According to PBEsol, AuSbS2 (P3m1) has a mean atomic volume of 25.2 Å3/atom. At the PBE level, half-Heusler DyPtBi (+1% (001) biaxial strain, out-of-plane dimension fixed) (remark: doubtful: the cells may be in different spin or electronic states, so their differences needn't come from the stated change) shows a net magnetization of 1.60 μB/atom. According to LDA, TaCrMo2N4 (P-6m2) has a density of states within about 0.2 eV of the Fermi energy of 0.461 states/eV per atom. According to r2SCAN, Ag2CrO4 (Cmcm) has a directional harmonic mean hole mass ⟨1/m_h*⟩⁻¹ of 1.176 mₑ. According to PBE, a sheet of Fe2AsI has a net magnetization of 1.33 μB/atom. According to PET-MAD-S 1.6 (machine-learned potential), HfMoN2 (P-6m2) (-1% biaxial strain in the (0001) plane) has an elastic strain energy of 4.171 meV atom⁻¹ and a half-trace of the in-plane stress tensor (compression negative) of -6.338 GPa. According to PBE, LaYCr2O6 (R3) (+2% uniaxial strain along [0001], other dimensions held) has a calculated direct band gap of 1.504 eV. At the r2SCAN+D3(BJ) level, WSeTe (P6_3mc) (-0.75% (0001) biaxial strain) shows a mean atomic volume of 22.5 Å3/atom. According to PBE, SnGePb4 (P3m1) has a mean atomic volume of 39.5 Å3/atom. At the MS2 level, Cd3S2Se (P-3m1) (remark: doubtful: it includes the strain energy of another functional's geometry) shows a formation energy from the elements of -0.51 eV per atom. At the PBEsol level, TaNbC2 (R-3m) shows a formation energy from the elements of -0.67 eV per atom. According to PBEsol, CdHg3S2Se2 (P3m1) has a formation energy from the elements of -0.27 eV per atom. According to PBE+U, Rb2InVF6 (P-1) has a calculated E_CBM − E_VBM over the mesh k-points only (may exceed the true E_g, taken as 0 if below 0.1 eV) of 2.48 eV. In experiments on SnO2 (phase not stated), the band gap is 3.6 eV (bulk, approximate). At the AM05 level, fluorite-type SnO2 (remark: doubtful: the gap is so narrow that the bands may be crossed or inverted) shows a calculated band gap of 0.14 eV. Measurements on unstrained CuBr (F-43m) find a highest zone-centre phonon of 135 cm⁻¹ (77 K, inelastic neutron scattering). According to PET-MAD-S 1.6 (machine-learned potential), zinc blende CuBr (+1.6% uniaxial strain parallel to [110]) (remark: without LO-TO splitting) has a highest phonon wavenumber at q = 0 (without LO–TO splitting) of 137 cm-1. According to non-SCC DFTB+LJ (tight binding), hexagonal BN has an electron effective mass of 0.57 mₑ.